DFT results

[PET-OMAD-S (machine-learned potential)] Sn2CuPd3 (space group Immm) (remark: without LO-TO splitting): highest optical phonon frequency at Γ = 196 cm⁻¹
[EAM (force field)] Ni5PtFe2 (space group Cmmm) (remark: without LO-TO splitting): highest optical phonon frequency at Γ = 304 cm⁻¹
[PBE] SnCO4 (space group I-4), -1.2% biaxial strain in the (001) plane (remark: without LO-TO splitting): highest optical phonon frequency at Γ = 949 cm⁻¹
[PBEsol] akimotoite (magnesium metasilicate), +2% uniaxial deformation along [0001], cell otherwise fixed (remark: without LO-TO splitting): highest optical phonon frequency at Γ = 755 cm⁻¹; vs experiment: unstrained MgSiO3 (R-3): highest zone-centre phonon 802 cm⁻¹ (powder, 293 K, Raman spectroscopy)